Computed values

With DFT (r2SCAN), we obtain for trigonal AgCuCl2 [P3m1, No. 156] an E_form of -0.56 eV per atom.

With DFT (r2SCAN), we obtain for monoclinic TiGeSi [C2/c, No. 15] (ε_biax = +1.6% in the (001) plane) a V/N of 15.3 A^3/atom.

With DFT (r2SCAN), we obtain for monoclinic TaHfSi2 [P21/m, No. 11] an E_form of -0.64 eV per atom.

Calculations on tetragonal SmPd2Ga2 [I4/mmm, No. 139] (ε_[100] = -1.6%, uniaxial) with DFT-PBE yield a V/N of 19.5 A^3/atom. Measurements on unstrained SmPd2Ga2 (I4/mmm) find a volume of 18.52 Å³/atom (298 K, diffraction).

Calculations on τ-MnAl [P4/mmm] with DFT-PBE yield a ρ_calc of 5.145 g cm⁻³, a ⟨d_NN⟩ of 2.615 angstrom, a lattice parameter a of 2.751 angstrom, a unit-cell edge length c of 3.495 angstrom and an avg. NN distance at the Al site (12 neighbors) of 2.660 angstrom. In experiments on it, a = 2.77, c = 3.54 Å (τ, tetragonally distorted CsCl type). In experiments on MnAl (τ (L1_0), P4/mmm), the density is 5.2 g/cm³.

With DFT-PBE, we obtain for monoclinic Mo4S5SeTe2 [Cm, No. 8] (ε_biax = -0.75% in the (100) plane) a calculated E_gap of 0.63 eV.

With DFT-PBEsol, we obtain for cubic YNi3 [Pm-3m, No. 221] a DOS within ~0.2 eV of E_F of 0.968 states/eV per atom, a ⟨v_F⟩ of 2.261 10⁵ m/s and a maximum local spin moment of 0.189 μB. In the lab, YNi3 (R-3m) shows an ordered moment of 0.073 μB (for Ni, neutron diffraction).

Calculations on a free-standing 2D crystal of HfS2 with HSE06@PBE yield a VBM depth below vacuum of 6.96 eV.